First-principles data

Within at 0 K, r2SCAN+rVV10, Cl3Cs2ISn in Cm is found to have a maximum r_ij^S of 57.88 pm/V, a clamped n³r along the optimal direction of 419.7 pm/V and a maximum clamped n³r/ε (ε along the applied field) of 24.61 pm/V.

BaFGa in Cmcm was studied in DFT (r2SCAN), where its E_f equals -2.27 eV/atom.

Within DFT (r2SCAN), CrNiB2 in Amm2 is found to have an E_f of -0.29 eV/atom.

Within hybrid DFT (HSE06), B2C2Ca in I4/mcm is found to have a mean atomic volume of 10.6 Å3/atom.

Within DFT (r2SCAN), AsCaHZn in P3m1 is found to have an ε_s of 18.6.

Ca6Ga5Zn3 in Pmm2 was studied in r2SCAN+rVV10, where its magnetization M equals 0.00 μB/atom.

monoclinic hafnium dioxide in P21/c was studied in r2SCAN+rVV10, where its volumetric mass density equals 10.20 g/cc, its ΔE vs. competing phases equals -401 meV/atom and its cohesive energy per atom equals 7.99 eV/atom. When it is measured, the density is 10.108 g/cm³ (monoclinic, baddeleyite type, 298 K, X-ray density) and the cohesive energy is 7.81 eV per atom (monoclinic, atomization enthalpy at 298 K, thermochemical cycle).

Within DFT (PBE), AlAu2Y in P63/mmc (element: Al) is found to have a main component V_zz of the aluminum EFG tensor of 2.95 10²¹ V/m², an aluminum quadrupole asymmetry parameter of 0.00, a NQCC of ²⁷Al of 10.47 MHz and a highest ²⁷Al NQR frequency of 3.14 MHz.

Within r2SCAN+D4, HgBrF in Pmmn is found to have a magnetization M of 0.00 μB/atom.

MoO3·H2O in C2 was studied in r2SCAN+D4, where its volumetric mass density equals 3.64 g/cc and its ΔE vs. competing phases equals 16 meV/atom. In the lab, H2MoO4 (phase not stated) shows a density of 3.11 g/cm³.

Within r2SCAN with independent particles and HSE06's gap, where absorption reaches 1 per μm, Sr3Al2O6 in I4/mmm (remark: by direct transitions alone, 0.98 eV above the indirect gap) is found to have an optical absorption edge taken at α = 1 μm⁻¹ of 4.62 eV.

thallium pyrovanadate in R-3m was studied in DFT (r2SCAN), where its mean atomic volume equals 23.0 Å3/atom. Experiment gives Tl4V2O7 (P-3m1) a volume of 18.17 Å³/atom (293 K, diffraction).

Within DFT (r2SCAN), O5TeTlV in Pna21 is found to have a calculated minimum vertical gap between the valence and conduction bands of 2.65 eV.

Al2PdTc2 in I4/mmm was studied in DFT (PBE), where its E_f equals -0.58 eV/atom.

LiPdCu4 in Cmmm was studied in a learned potential, harmonic, on a structure that the potential relaxed and DFT didn't, where its lowest Γ-point optical phonon frequency from a machine-learned potential (negative if imaginary) equals 132 cm^-1, its maximum phonon frequency at Γ from a machine-learned interatomic potential (no NAC) equals 420 cm^-1, its phonon ω_min over cell-doubling q (ML potential, < 0 if imaginary) equals 79 cm^-1, its imaginary soft-mode frequency from an ML potential (most negative value, 0 if none) equals 0 cm^-1, its maximum phonon frequency (machine-learning potential) equals 431 cm^-1 and its ⟨ω_ph⟩ (ML potential) equals 197 cm^-1.

Within DFT (r2SCAN), SnTh2 in P63/mmc is found to have a magnetization M of 0.00 μB/atom.

thallium tetrathiophosphate in I-43m was studied in hybrid DFT (HSE06), where its E_f equals -0.43 eV/atom.

RuAsP in P21/c was studied in hybrid DFT (HSE06), where its calculated electronic band gap equals 1.01 eV. Measurements on RuAsP (phase not stated) find an optical gap of 0.8 eV (298 K, approximate, sintered powder, diffuse reflectance).

Zr6PdAl in Pm-3 was studied in r2SCAN+rVV10, where its E_f equals -0.29 eV/atom.

Within DFT (r2SCAN), GePtSr in P213 is found to have a magnetization M of 0.00 μB/atom.

B3HSc2 in R-3m was studied in DFT (r2SCAN), where its magnetization M equals 0.00 μB/atom.

Within hybrid DFT (HSE06), AgLuSe2 in R-3m is found to have a calculated electronic band gap of 2.60 eV.

Within DFT (r2SCAN), LiMgP in P4/nmm is found to have a volumetric mass density of 1.82 g/cc, a ΔE vs. competing phases of 151 meV/atom and a cohesive energy per atom of 2.98 eV/atom.

LiRhAl2 in Fm-3m was studied in DFT (PBEsol), where its magnetization M equals 0.00 μB/atom.

YNiPb in Pnma was studied in DFT (r2SCAN), where its energy width of the hyperbolic regime equals 0.00 eV, its CIELAB chroma equals 2, its L* colour parameter equals 72, its red–green coordinate a* equals 1, its CIELAB b* equals 1 and its smallest principal plasma frequency ħω_p equals 3.19 eV.

Within vdW-DF-cx, AgAu3Br4 in P222 is found to have a calculated electronic band gap of 0.58 eV.

Within DFT (r2SCAN), cadmium orthosilicate in Fddd is found to have a max(⟨m_e*⟩, ⟨m_h*⟩) of 3.46 m_e and an average effective mass m* of the heavier charge carrier relative to that of the lighter one of 10.76.

LiThCuP2 in P3m1 was studied in DFT (r2SCAN), where its ΔE vs. competing phases equals 30 meV/atom.

Within r2SCAN+rVV10, GeP2 in P-421m is found to have a mean atomic volume of 20.7 Å3/atom.

Within DFT (r2SCAN), H2KO4Ta in Ama2 is found to have an E_f of -2.20 eV/atom.

Within hybrid DFT (HSE06), O25PTa9 in I-4 is found to have a mean atomic volume of 13.3 Å3/atom.

Na6Nb3O28P6Sb in P1 was studied in hybrid DFT (HSE06), where its calculated electronic band gap equals 3.28 eV.